Simulation summary

* B16Ba2C2Gd (space group P4/mmm): PBE+U V/N 10.3 Å3/atom
* CoCuSi4 (space group R-3m), at 8 GPa: PET-OMAD-S (machine-learned potential) V/N 12.7 Å3/atom
* cubic Cl6K2Te, external pressure of 1 GPa: DFT (PBEsol) V/N 26.9 Å3/atom [measured: Cl6K2Te (Fm-3m) at ambient pressure: volume = 28.96 Å³/atom (diffraction)]
* MoFe2B4 (space group Immm), -0.75% uniaxial strain along [001]: MACE-MPA-0 (machine-learned potential) V/N 8.2 Å3/atom [measured: unstrained MoFe2B4 (Immm): volume = 8.47 Å³/atom (diffraction)]
* In6P3As2Sb (space group P-4m2), at 2 GPa: PET-OMAD-S (machine-learned potential) V/N 26.8 Å3/atom
* wurtzite AsIn (space group P6_3mc): optB88-vdW V/N 30.0 Å3/atom [measured: AsIn (F-43m): volume = 27.79 Å³/atom (diffraction)]
* Hg3S2Te (space group P3m1): Stillinger-Weber (force field) V/N 27.6 Å3/atom
* MnZn4 intermetallic (space group Im-3m): PET-OMat-S (machine-learned potential) (remark: not the ground state) V/N 19.1 Å3/atom